Benchmark for (C4H4N2)(C4H4O4) (P-1)

### Volume
| source | value | notes |
|---|---|---|
| r²SCAN+rVV10 | 9.16 Å³/atom | calculated |
| lab | 9.76 Å³/atom | 120 K, diffraction |